DFT results

formula, space group, case, theory, remark, result, expt.
ordered Mg0.25Hg0.75S0.5Se0.5, "R3m, rhombohedral", -, PBEsol, -, volume 26.5 A^3/atom, -
Sr3NiAs2O9, "P-3m1, trigonal", -, MACE-MPA-0 (machine-learned potential), -, lowest ω_opt(Γ) (< 0 if imaginary) -178.3 cm⁻¹, -
CO2, Pa-3, +1.5% uniaxial strain along [110], r2SCAN+D3(BJ), -, volume 13.6 A^3/atom, "unstrained CO2 (Pa-3): volume = 14.82 Å³/atom (150 K, diffraction)"
TeAsBr, "P3m1, trigonal", -, SCAN+rVV10, -, volume 28.6 A^3/atom, -
Mn-Fe compound MnFe6, "C2/m, monoclinic", +3% strain applied along the [010] axis, AM05, not the ground state; doubtful, net spin moment 0.44 μB/atom, -
Hg2SiTe4, P1, -, M06-SX, doubtful: it includes the strain energy of another functional's geometry, configurational energy (I-4 ordering taken as zero) 36.26 meV/atom, -
platinum palladium selenide Pt3PdSe8, "R-3m, rhombohedral", -, PET-OMAD-S (machine-learned potential), doubtful: it includes the strain energy of another functional's geometry, E_form -0.36 eV/atom, -
lead mercury zinc sulfide Pb3HgZn3S7, "R3m, rhombohedral", constrained to the Cd3HgZn3S7 lattice, OFR2, -, calculated minimum direct energy gap 0.936 eV, -
RhSeSO8, Cm, -, HSE06+D3(BJ), doubtful: it includes the strain energy of another functional's geometry, E_form -0.77 eV/atom, -
V2SiN2S2, "P-6m2, hexagonal", -, PET-MAD-S 1.6 (machine-learned potential), -, elastic stiffness constant C44 137.5 GPa; ν (Hill average) 0.213; isotropic aggregate V_P 9.131 km/s; polycrystalline shear wave velocity 5.514 km/s; Debye temperature (elastic) 804.5 K, -
Mg2LaTaO6, R-3, -, r²SCAN, -, cell length a 5.572 Å; lattice parameter c 14.32 Å; ρ 6.006 g/cc; mean distance to the closest neighbouring atom 2.046 Å; minimum first-shell distance around La 2.415 Å; longest center-to-vertex distance in the La coordination polyhedron 2.415 Å, -
silver cobalt tin sulfide Ag2CoSnS4, "I-4, tetragonal", -, mBEEF, -, electron effective mass 0.57 mₑ, -
ordered SrCd1.5Zn0.5Ga2, "P-4m2, tetragonal", -, r²SCAN, -, calculated band gap 0.00 eV, -
Mg3HgZn3O7, R3m, -, SevenNet-0 (machine-learned potential), without LO-TO splitting, highest phonon wavenumber at q = 0 (without LO–TO splitting) 588 cm⁻¹, -
SnSi4Ge4C, Cm, -, r2SCAN+SOC, -, E_form 0.20 eV/atom, -
tin sulfide Sn2S3, "R-3m, rhombohedral", -, PET-OMat-S (machine-learned potential), doubtful: it includes the strain energy of another functional's geometry, E_form -0.36 eV/atom, "Sn2S3 (orthorhombic, Pnma): formation enthalpy = -263.6 kJ/mol (298 K)"
Li5HCl4, "I4/mmm, tetragonal", +2% strain applied along the [110] axis, mTASK, -, calculated band gap 8.73 eV, -
ordered Sn1.5SiGe0.5N4, "Cm, monoclinic", 5 GPa, r²SCAN, -, electron effective mass 0.28 mₑ, -
In-Sn compound In8Sn3, "C2/m, monoclinic", -, r²SCAN, "doubtful: the k-mesh, or the interpolation on it, may be too coarse", electronic density of states near the Fermi level (within about 0.4 eV) 0.413 states/eV per atom, -
lanthanum bismuth telluride La2BiTe, "Cmme, orthorhombic", -0.75% isotropic strain within the (001) plane, BEEF-vdW, -, electronic density of states near the Fermi level (within about 0.4 eV) 0.698 states/eV per atom, -
hafnium tantalum molybdenum silicide HfTa4MoSi4, "P4/m, tetragonal", -, MACE-MPA-0 (machine-learned potential), -, incompressibility 219 GPa, -
Cu3SbS4, "Amm2, orthorhombic", ordered Imm2 structure, BLYP, doubtful: a label or description may not fit the structure that was computed, electronic density of states near the Fermi level (within about 0.4 eV) 0.523 states/eV per atom, -
C5FeSe5, "C2/c, monoclinic", +2% isotropic strain within the (100) plane, r²SCAN, -, electron effective mass 2.70 mₑ, -
ordered Mg2PBr0.5Cl0.5, "I-4, tetragonal", -, MACE-MPA-0 (machine-learned potential), -, volume 26.5 A^3/atom, -
lead zirconium oxide PbZrO3, "R-3, rhombohedral", -, PET-OMat-S (machine-learned potential), -, elastic stiffness constant C44 8.90 GPa; ν (Hill average) 0.269; isotropic aggregate V_P 3.150 km/s; polycrystalline shear wave velocity 1.770 km/s; Debye temperature (elastic) 222.7 K, -
beryllium nickel silicide BeNi2Si, "P4/mmm, tetragonal", -, LDA, -, E_form -0.52 eV/atom, -
Ta-Ru-Ag-Al compound Ta3Ru3AgAl, "Pmm2, orthorhombic", -, PET-MAD-S 1.6 (machine-learned potential), -, lowest ω_opt(Γ) (< 0 if imaginary) 78.92 cm⁻¹, -
NaLiGeTeO6, "R3, rhombohedral", +1% isotropic strain within the (0001) plane, PBEsol, -, volume 11.9 A^3/atom, -
Ti-Mo compound Ti3Mo5, "P4/mmm, tetragonal", -2.4% isotropic strain within the (110) plane, r²SCAN, -, electronic density of states near the Fermi level (within about 0.2 eV) 1.011 states/eV per atom; energy difference ΔE with respect to the unstrained lattice 13.70 meV/atom; mean in-plane normal stress in the tension-positive convention -6.093 GPa, -
CuAu3Ag2In4Sn2, "Pmm2, orthorhombic", -, r²SCAN, "doubtful: the k-mesh, or the interpolation on it, may be too coarse", electronic density of states near the Fermi level (within about 0.4 eV) 0.395 states/eV per atom; configurational energy (Fmm2 ordering taken as zero) 3.348 meV/atom, -
tetragonal SrZrO3, "I4/mcm, tetragonal", -, TASK, -, electron effective mass 0.69 mₑ, -
K4Cu2AsSb, Amm2, -, LDA, -, electron effective mass 0.25 mₑ, -